monoclinic Th2N2BrCl (P21/m), (001) in-plane biaxial strain of +3%, no out-of-plane cell relaxation; r2SCAN; average electron effective mass 0.83 m_e
monoclinic PbGeO2 (Cm); rev-vdW-DF2; average electron effective mass 0.39 m_e
trigonal Mo2W2Se5Te3 (P3m1); rev-vdW-DF2; average electron effective mass 0.73 m_e
BeZnS2 (R3m), +1% biaxial strain in the (0001) plane; AM05; average electron effective mass 0.38 m_e
cubic Li8Se3O (Pm-3m); r2SCAN; average electron effective mass 0.43 m_e
orthorhombic Pb2TiSnO6 (Pmm2); PBEsol; average electron effective mass 0.60 m_e
Cd2ZnSe3 (I-4m2); GLLB-SC; average electron effective mass 0.10 m_e
In5GaP6 (P3m1), +0.75% uniaxial strain along [0001]; PBEsol; average electron effective mass 0.05 m_e
monoclinic GeSi3 (Cm), ε_[100] = +0.75%, uniaxial; PBEsol; average electron effective mass 0.27 m_e
defect chalcopyrite CdGa2Se4 (I-4); GLLB-SC; average electron effective mass 0.16 m_e; vs observed: electron mass = 0.14 m_e (single crystal, 13 K, analysis of measured exciton spectra)
orthorhombic Pb4SSeTe2 (Pmm2), -0.8% equibiaxial strain in (001); PBE (remark: doubtful: the result may have an error that comes from the set-up or the analysis); average electron effective mass 0.15 m_e
In2AlP2As (I-4m2); LDA; average electron effective mass 0.08 m_e